Computed values

trigonal Al4Se3S (P3m1), neutral Al(i), cell size N_atoms = 32
functional: DFT-LDA
computed energy separation between the highest filled and lowest empty states: 0.000 eV

rhombohedral Ba3Sr2Al9 (R3m)
functional: PET-MAD-S 1.6 (machine-learned potential)
VRH shear modulus G: 29.24 GPa
isotropic Young's modulus in the Voigt–Reuss–Hill (VRH) scheme: 70.34 GPa
maximum zone-centre phonon frequency ω_max of the modelled cell: 310.0 cm-1
mixing enthalpy with respect to R-3m Sr5Al9 and R-3m Ba5Al9: 19.51 meV/atom

trigonal PtS2 (P-3m1)
functional: PBE+D3(BJ)
lattice constant a: 3.584 angstrom
lattice parameter c: 4.644 angstrom
calculated density: 8.333 g/cc
average distance from each atom to its closest neighbor: 2.396 angstrom
average interlayer spacing: 4.644 angstrom
experiment: a = 3.542, c = 5.043 Å (CdI2 type, single crystal), density 7.66 g/cm³ (298 K)

orthorhombic Fe2GaN3(010) surface (Imm2), film thickness 18.9 Å
functional: DFT (PBE)
remark: doubtful
surface energy γ: 1.37 J/m2

rhombohedral CdZn4Se5(11-20) surface (R3m), film thickness 8.2 Å
functional: DFT (PBE)
average distance from each atom to its closest neighbor: 2.453 angstrom
geometric slab thickness excluding atomic radii: 7.122 angstrom
smallest interatomic separation: 2.416 angstrom

tetragonal KFe2As2(101) surface (I4/mmm), film thickness 7.2 Å
functional: DFT (PBE)
average distance from each atom to its closest neighbor: 2.519 angstrom
geometric slab thickness excluding atomic radii: 6.261 angstrom
smallest interatomic separation: 2.291 angstrom

lautite (CuAsS), (010) face, film thickness 5.6 Å
functional: DFT (PBEsol)
average distance from each atom to its closest neighbor: 2.198 angstrom
geometric slab thickness excluding atomic radii: 4.060 angstrom
smallest interatomic separation: 2.149 angstrom

orthorhombic AgCu5Sn2 (Pmm2), Cd(Sn) (site 1 of 2), 25% Cd-doped
functional: DFT (r2SCAN)
density of electronic states g(E) within roughly 0.4 eV on either side of the Fermi level: 0.269 states/eV per atom

trigonal WMoTe4 (P-3m1), neutral W(i), 36-atom cell, μ_i = μ_i(pure element)
functional: vdW-DF-C09
remark: doubtful: it includes the strain energy of another functional's geometry
E_form: 3.03 eV

tetragonal BNbO4 (I41/amd)
functional: DFT (PBEsol)
lattice constant a: 6.220 angstrom
lattice parameter c: 5.477 angstrom
calculated density: 5.257 g/cc
average distance from each atom to its closest neighbor: 1.565 angstrom
average nearest-neighbor distance for oxygen atoms: 1.470 angstrom
experiment: a = 6.214, c = 5.476 Å (diffraction), density 5.27 g/cm³ (zircon type, X-ray density)

cubic C(110) surface (Fd-3m), 18.9-Å-thick slab passivated with hydrogen
functional: HSE06@PBE
computed minimum vertical band gap: 2.663 eV
experiment: bulk C (diamond, Fd-3m): smallest direct gap 7.3 eV (298 K)

tetragonal K2TaNbO6 (P4/mmm), neutral V(O) (next to 1 Nb and 1 Ta), 30-atom cell, μ_i = μ_i(pure element)
functional: MACE-MPA-0 (machine-learned potential)
E_form: 4.93 eV

Nb2W2S7Se (Pm), neutral S vacancy (site 7 of 7), 24-atom cell
functional: PBE+D3(BJ)
mean radial displacement of the defect's first coordination shell (positive outward): -0.018 angstrom
largest atomic shift in the host crystal: 0.060 angstrom

orthorhombic SiC3 (Imm2)
functional: DFT (PBEsol)
computed E_g: 0.23 eV

HgLi3 (Fm-3m)
functional: DFT (PBE)
density of electronic states g(E) within roughly 0.2 eV on either side of the Fermi level: 0.421 states/eV per atom
⟨v_F⟩: 7.906 10⁵ m/s

TaNbN2 (Imm2), (100) surface, 4.4 Å film
functional: DFT (PBE)
electron work function: 3.98 eV